DFT results

Q: What does DFT (r2SCAN) give for Gd–Sc co-doped polar o-phase ZrO₂ (Pca2_1) with Gd on 6.25% and Sc on 6.25% of cation sites, compensated by vacancies on 3.12% of O sites (stress-free, Zr₂₈Gd₂Sc₂O₆₂ SQS supercell, one configuration) (remark: not checked against measurements; a more distorted form of the stress-free polar phase is lower)?
A: The lattice parameter a is 5.285 angstrom, the lattice constant b is 5.090 angstrom and the c-axis lattice constant is 5.139 angstrom.

Task: estimate the DFT (r2SCAN) result for w-Al₀.₆₇Sc₀.₃₃N:Gd with Gd at 16.7% of cation sites (stress-free, Al₂₄Sc₁₆Gd₈N₄₈ SQS supercell, one configuration) (remark: not checked against measurements).
Answer: lattice parameter a 3.405 angstrom and c-axis lattice constant 5.084 angstrom

Q: What does DFT (PBEsol) give for a (100) superlattice of rutile TiO2 and GeO2 (5 and 1 cation planes in turn, stress-free, space group P2/m, the ideal rutile cell's axes) (remark: not checked against measurements)?
A: The lattice parameter a is 4.573 angstrom, the lattice parameter b is 4.568 angstrom, the c lattice parameter is 2.926 angstrom, the volume per formula unit is 30.56 Å^3 and the maximum deviation of the cell angles from 90° is 0.2 degrees.

Q: What does RPBE give for rock-salt LaTe in Fm-3m (remark: without dispersion, so weakly bound layers or chains may lie too far apart)?
A: The lattice parameter a is 6.548 angstrom.
Measurements on it find a = 6.429 Å (NaCl type).

Task: estimate the DFT (PBEsol) result for Hf-alloyed RP Sr₄Ti₃O₁₀ (1 Ti → Hf per 2 f.u.) (C2/m, zero stress, ideal RP cell axes, a ≤ b) (remark: not checked against measurements).
Answer: lattice parameter a 3.906 angstrom, lattice parameter b 3.906 angstrom, c lattice parameter 28.304 angstrom, volume per formula unit 215.92 Å^3 and mean octahedron–anion–octahedron bond angle 172.7 degrees

Q: What does DFT (LDA) give for wurtzite AlN with La on 16.7% of the cation sites, with the dopants filling whole columns along c (stress-free, Al40La8N48 cell) (remark: not checked against measurements)?
A: The lattice parameter a is 3.221 angstrom and the c-axis lattice constant is 5.147 angstrom.

Task: estimate the DFT (r2SCAN) result for rock-salt YS in Fm-3m.
Answer: lattice parameter a 5.526 angstrom
Experimentally, it has a = 5.5 Å (NaCl structure).

Task: estimate the DFT (r2SCAN) result for wurtzite AlN co-doped with Be (8.33% of cation sites) and Hf (8.33% of cation sites) (stress-free, Al₄₀Be₄Hf₄N₄₈ SQS supercell, one configuration) (remark: not checked against measurements).
Answer: lattice parameter a 3.136 angstrom and c-axis lattice constant 4.955 angstrom

Q: What does r2SCAN+rVV10 give for w-AlN with 4.17% As on the anion sublattice (no applied stress or strain, modeled with an Al₄₈N₄₆As₂ cell) (remark: not checked against measurements)?
A: The lattice parameter a is 3.140 angstrom and the c-axis lattice constant is 5.027 angstrom.

Task: estimate the DFT (r2SCAN) result for zb-GaN with 12.5% of the cations replaced by Mg and 4.17% of the N sites left vacant for charge compensation (stress-free, Ga₄₂Mg₆N₄₆ SQS supercell, one configuration) (remark: not checked against measurements).
Answer: lattice parameter a 4.543 angstrom

Q: What does DFT (PBEsol) give for Ti-site-substituted SrTiO₃ in the perovskite structure (1 Zr per 4 f.u.) (P4 phase, (001) film, biaxial strain of -2%, a ≤ b in pseudocubic notation) (remark: not checked against measurements; for one orientation of the dopants)?
A: The lattice parameter a is 3.868 angstrom, the lattice parameter b is 3.868 angstrom, the c lattice parameter is 4.040 angstrom, the volume per formula unit is 60.46 Å^3 and the mean octahedron–anion–octahedron bond angle is 167.3 degrees.

Q: What does DFT (PBEsol) give for Tl in P63/mmc?
A: The lattice parameter a is 3.468 angstrom and the c lattice constant is 5.494 angstrom.
As measured, Tl (P63/mmc) has a = 3.456, c = 5.531 Å (alpha, hcp, 293 K).

Task: estimate the r2SCAN+rVV10 result for a (111)-oriented SrTiO₃/LaScO₃ perovskite superlattice (P1 phase, stress-free 2/2 cation-layer sequence, a ≤ b ≤ c along the pseudocubic axes) (remark: not checked against measurements).
Answer: lattice parameter a 3.966 angstrom, lattice parameter b 3.973 angstrom, c lattice parameter 3.977 angstrom, volume per formula unit 62.66 Å^3 and mean octahedron–anion–octahedron bond angle 157.9 degrees

Q: What does DFT (r2SCAN) give for Y–Si co-doped polar o-phase ZrO₂ (Pca2_1) with Y on 6.25% and Si on 3.12% of cation sites, compensated by vacancies on 1.56% of O sites (stress-free, Zr₂₉Y₂SiO₆₃ SQS supercell, one configuration) (remark: not checked against measurements)?
A: The lattice parameter a is 5.287 angstrom, the lattice constant b is 5.089 angstrom and the c-axis lattice constant is 5.116 angstrom.

Q: What does DFT (r2SCAN) give for TlCu₂Se₂ in I4/mmm?
A: The lattice parameter a is 3.854 angstrom and the c lattice constant is 14.321 angstrom.
Measurements on it find a = 3.852 Å (X-ray diffraction).

Q: What does DFT (LDA) give for polar orthorhombic (Pca21) HfO2 with Al on 12.5% of the cation sites and compensating vacancies on 3.12% of the O sites, with the dopants filling adjacent cation planes in turn, normal to the polar phase's a axis (stress-free, Hf28Al4O62 cell) (remark: not checked against measurements)?
A: The lattice parameter a is 5.174 angstrom, the lattice constant b is 4.948 angstrom and the c-axis lattice constant is 4.993 angstrom.